DFT results

At the SCAN+rVV10 level, Se at the Cl position (site 2 of 4) in ordered Ga0.5Al0.5Cl2 (P21/c) (1 out of 16) shows a computed largest energy gap near the Fermi level of 2.593 eV and a computed HOMO-LUMO gap of 0.924 eV. According to DFT (r2SCAN), Bi at the P position in chalcopyrite MgGeP2 (3.12% Bi-doped) has a computed largest energy gap near the Fermi level of 1.533 eV and a computed HOMO-LUMO gap of 1.533 eV. Experimentally, undoped MgGeP2 (sphalerite, F-43m) has a band gap of 2.0 eV. At the WC level, a neutral Ga antisite on the Li site (site 1 of 2) in GaInLi2Se4 (I-4) (supercell size: 40 atoms) shows a computed largest energy gap near the Fermi level of 1.204 eV and a computed HOMO-LUMO gap of 0.687 eV. At the GW (G0W0@HSE06) level, Zr at the Ti position in Ruddlesden–Popper Ti2Sr3O7 (I4/mmm) (1 out of 8) shows a computed largest energy gap near the Fermi level of 3.865 eV and a computed HOMO-LUMO gap of 3.865 eV. In experiments on undoped Ti2Sr3O7 (layered perovskite, I4/mmm), the band gap is 3.2 eV. At the DFT (LDA) level, Pt2TiS3Se3 (Cm) shows a computed largest energy gap near the Fermi level of 0.402 eV and a computed HOMO-LUMO gap of 0.402 eV. At the DFT (r2SCAN) level, Zn at the Ag position (site 4 of 4) in HgAg4Ge2S7 (Cc) (1 out of 8) shows a computed largest energy gap near the Fermi level of 0.741 eV and a computed HOMO-LUMO gap of 0.000 eV. According to GW (G0W0@r2SCAN), Ge at the Si position (site 5 of 5) in ordered Sn0.5Si2.5N4 (Pm) (1 out of 10) has a computed largest energy gap near the Fermi level of 4.829 eV and a computed HOMO-LUMO gap of 4.829 eV. At the DD-PBE0 level, Zn2CdMgS4 (I-42m) shows a computed largest energy gap near the Fermi level of 3.518 eV and a computed HOMO-LUMO gap of 3.518 eV. At the HLE17 level, a neutral Rb vacancy in RbMg4P2As (P4/mmm) (32-atom cell) shows a computed largest energy gap near the Fermi level of 1.998 eV and a computed HOMO-LUMO gap of 0.000 eV. At the r2SCAN+rVV10 level, Pd substituting for Ir in Ba3IrC3N3 (P63/m) (1 in 4) shows a computed largest energy gap near the Fermi level of 0.401 eV and a computed HOMO-LUMO gap of 0.000 eV. At the DFT (r2SCAN) level, a neutral In antisite on the Sc site (site 3 of 3) in ordered Sc0.75In0.25N (Cmmm) (supercell size: 32 atoms) shows a computed largest energy gap near the Fermi level of 1.446 eV and a computed HOMO-LUMO gap of 1.446 eV. According to PBEsol+SOC, Cd at the Au position in NbAu3Te4 (P-43m) (1 out of 12) has a computed largest energy gap near the Fermi level of 0.583 eV and a computed HOMO-LUMO gap of 0.000 eV. According to PBE0, SnCdCuAgSe4 (I-4) has a computed largest energy gap near the Fermi level of 1.360 eV and a computed HOMO-LUMO gap of 1.360 eV. According to hybrid DFT (HSE06), AlGaBAs3 (Cm) has a computed largest energy gap near the Fermi level of 1.378 eV and a computed HOMO-LUMO gap of 1.378 eV. According to DD-r2SCANH, a neutral He interstitial defect in AlTlI4 (P21/c) (supercell size: 24 atoms) has a computed largest energy gap near the Fermi level of 5.468 eV and a computed HOMO-LUMO gap of 5.468 eV. At the GW (G0W0@r2SCAN) level, neutral interstitial N in Al4GaB3N8 (Cm) (supercell size: 48 atoms) shows a computed largest energy gap near the Fermi level of 2.630 eV and a computed HOMO-LUMO gap of 2.510 eV. According to HSE06+D3(BJ), Pd3Pt3S11Cl (Cm) (close dopant pair) has a computed largest energy gap near the Fermi level of 0.811 eV and a computed HOMO-LUMO gap of 0.154 eV. At the SCAN+rVV10 level, a neutral In vacancy in InAl3As2Sb2 (Cmm2) (32-atom cell) shows a computed largest energy gap near the Fermi level of 0.365 eV and a computed HOMO-LUMO gap of 0.000 eV. At the DFT (r2SCAN) level, Zn at the Ga position in GaInCu2Te4 (I-42m) (1 out of 4) shows a computed largest energy gap near the Fermi level of 0.301 eV and a computed HOMO-LUMO gap of 0.000 eV. In experiments on GaInCu2Te4 (alloy, I-42d), the band gap is 1.27 eV (film, optical absorption). According to DFT-PBEsol, Hf at the Gd position in Ti2Gd2O7 (Fd-3m) (1 out of 8) has a computed largest energy gap near the Fermi level of 2.783 eV and a computed HOMO-LUMO gap of 0.000 eV. As measured, undoped Ti2Gd2O7 (cubic pyrochlore, Fd-3m) has a band gap of 3.5 eV. According to r2SCANh, Al2InBN4 (P-42m) has a computed largest energy gap near the Fermi level of 3.213 eV and a computed HOMO-LUMO gap of 3.213 eV. According to HISS, Cd at the Ga position in a sheet of GaHgTeI (1 out of 9) has a computed largest energy gap near the Fermi level of 1.381 eV, a computed HOMO-LUMO gap of 0.784 eV, a total magnetization of the cell of 1 Bohr magnetons and a largest single-site spin moment (m_max) of 0.189 Bohr magnetons. At the DFT-PBEsol level, a neutral Ge antisite on the Ti site (site 3 of 3) in Ti3GeO8 (P2) (supercell size: 24 atoms) shows a computed largest energy gap near the Fermi level of 2.172 eV and a computed HOMO-LUMO gap of 2.172 eV. At the PBEsol+D3 level, As at the P position (site 2 of 2) in Mg2NaRbP2 (P4mm) (12.5% As-doped) shows a computed largest energy gap near the Fermi level of 1.132 eV and a computed HOMO-LUMO gap of 1.132 eV. At the hybrid DFT (HSE06) level, an atomically thin sheet of TiS2 shows a computed largest energy gap near the Fermi level of 0.806 eV and a computed HOMO-LUMO gap of 0.806 eV. According to hybrid DFT (HSE06), ZnVMg6O8 (P4/mmm) (remark: doubtful) has a computed largest energy gap near the Fermi level of 1.699 eV. According to evGW0@r2SCAN, S at the O position in ReOCl4 (I4) (1 out of 5) has a computed largest energy gap near the Fermi level of 2.473 eV and a computed HOMO-LUMO gap of 2.473 eV. According to BLYP+D3, Ga2In4Te3Se3 (P3m1) has a computed largest energy gap near the Fermi level of 0.249 eV and a computed HOMO-LUMO gap of 0.249 eV. At the rVV10 level, TiGeSe6 (P-1) shows a computed largest energy gap near the Fermi level of 0.327 eV and a computed HOMO-LUMO gap of 0.327 eV. At the DD-r2SCANH level, Cr substituting for Ge in half-Heusler TiPtGe (F-43m) (1 in 8) shows a computed largest energy gap near the Fermi level of 0.322 eV, a computed HOMO-LUMO gap of 0.322 eV, a total magnetization of the cell of 2 Bohr magnetons and a largest single-site spin moment (m_max) of 3.288 Bohr magnetons. At the hybrid DFT (HSE06) level, Mo at the Sb position in KB2SbO6 (R-3) (1 out of 4) shows a computed largest energy gap near the Fermi level of 2.145 eV, a computed HOMO-LUMO gap of 2.145 eV, a total magnetization of the cell of 1 Bohr magnetons and a largest single-site spin moment (m_max) of 0.629 Bohr magnetons. According to hybrid DFT (HSE06), Mg2V2O7 (C2/m) has a computed largest energy gap near the Fermi level of 4.156 eV and a computed HOMO-LUMO gap of 4.156 eV.